1. Sn2BiNbO6 in #146: LDA hole effective mass mh* harmonically averaged over directions 0.604 m_e
2. KMg4Sb3 in #166: r2SCAN hole effective mass mh* harmonically averaged over directions 0.313 m_e
3. Cd2Sn3O8 in #12: PBEsol (remark: doubtful) hole effective mass mh* harmonically averaged over directions 2.615 m_e
4. CaB2Se4 in #66, in the CaB2S4 lattice: PBEsol (remark: doubtful) hole effective mass mh* harmonically averaged over directions 0.399 m_e
5. LiO2I in C2/c: AM05 (remark: doubtful: the gap is so narrow that the bands may be inverted) hole effective mass mh* harmonically averaged over directions 0.572 m_e
6. Li3AgLu4Se8 in P-3m1: r2SCAN hole effective mass mh* harmonically averaged over directions 0.380 m_e, median optical transition energy 5.637 eV
7. monosilane (SiH4) in #217, (111) biaxial strain, ε = -0.8%: r²SCAN+D3(BJ) (remark: doubtful) hole effective mass mh* harmonically averaged over directions 1.309 m_e
8. C20H10N4O2 in #2, under 4 GPa: r²SCAN+rVV10 hole effective mass mh* harmonically averaged over directions 2.292 m_e
9. carbon oxysulfide (COS) in #160, (10-10) biaxial strain, ε = +1%: HSE06+D3 (remark: doubtful) hole effective mass mh* harmonically averaged over directions 4.103 m_e
10. ordered Hf0.5Zr0.25Ti0.25O2 in #111: r2SCAN (remark: doubtful) hole effective mass mh* harmonically averaged over directions 2.354 m_e
11. BeHg3S4 in #215, under 1 GPa: PBEsol hole effective mass mh* harmonically averaged over directions 0.863 m_e, median optical transition energy 4.049 eV
12. NaHCl2 in Pnnm, +4.5% uniaxial strain along [010], other dimensions held: LDA (remark: doubtful) hole effective mass mh* harmonically averaged over directions 1.451 m_e
13. C20H16 in #2: HLE16 (remark: doubtful) hole effective mass mh* harmonically averaged over directions 4.793 m_e
14. LiNbSe3 in #148: SCAN+rVV10 hole effective mass mh* harmonically averaged over directions 0.613 m_e
15. Cu2HgSiSeS2Te in Cm: r²SCAN+D3(BJ)+SOC (remark: doubtful) hole effective mass mh* harmonically averaged over directions 0.828 m_e
16. Cd2HfZrN4 in P2/m: HISS+SOC (remark: doubtful) hole effective mass mh* harmonically averaged over directions 0.560 m_e
17. CsB3S5 in #1, uniaxially strained by +1.5% along [100]: optB88-vdW (remark: doubtful) hole effective mass mh* harmonically averaged over directions 2.140 m_e
18. delafossite cuprous aluminate in #166, uniaxially strained by -2% along [0001]: LDA (remark: doubtful) hole effective mass mh* harmonically averaged over directions 2.867 m_e [experiment: unstrained CuAlO2 (delafossite 3R, R-3m): hole mass = 0.6 m_e (single crystal, in the basal plane, 300 K, ARPES)]
19. La3TiO4Cl5 in #62, (100) biaxial strain, ε = -3%: r2SCAN hole effective mass mh* harmonically averaged over directions 0.942 m_e, strain-induced change in total energy 15.06 meV per atom, average in-plane stress (tensile positive) -4.250 GPa
20. C9H11ClN2O in #2, under 1 GPa: r²SCAN+D4 (remark: doubtful) hole effective mass mh* harmonically averaged over directions 1.741 m_e
21. LiCa2AgCl6 in #146, under 2 GPa: LAK (remark: doubtful) hole effective mass mh* harmonically averaged over directions 3.989 m_e
22. Mg6TiO8 in #225, uniaxially strained by +2% along [001]: PBEsol hole effective mass mh* harmonically averaged over directions 1.887 m_e, strain-induced change in total energy 2.363 meV per atom, uniaxial stress (tension positive) 3.681 GPa
23. BaAgAlF6 in #149, under 6 GPa: TPSS (remark: doubtful) hole effective mass mh* harmonically averaged over directions 6.776 m_e
24. Cd5BeS3Se3 in #156: MS1 hole effective mass mh* harmonically averaged over directions 0.417 m_e
25. CsTlPdSe2 in #44: LDA (remark: doubtful) hole effective mass mh* harmonically averaged over directions 1.073 m_e
26. TiAsO4F in C2/m: PBEsol (remark: doubtful) hole effective mass mh* harmonically averaged over directions 1.961 m_e
27. Pb3HgZnS5 in R3m: PBEsol hole effective mass mh* harmonically averaged over directions 0.367 m_e
28. chalcopyrite silver aluminium sulfide, [110]–[001] shear strain: +1.5%: GLLB-SC hole effective mass mh* harmonically averaged over directions 0.999 m_e
29. Mg3MoN4 in #31, (010) biaxial strain, ε = +0.75%: HSE06 (remark: doubtful) hole effective mass mh* harmonically averaged over directions 1.594 m_e
30. Zn2SnGeO6 in R3: TASK hole effective mass mh* harmonically averaged over directions 2.808 m_e
31. K2Li2HfS4 in #12, [010]–[001] shear strain: +3.38%: PBEsol (remark: doubtful) hole effective mass mh* harmonically averaged over directions 0.680 m_e
32. InBN2 in #156, in the GaBN2 lattice: rMS-RPBEl hole effective mass mh* harmonically averaged over directions 0.614 m_e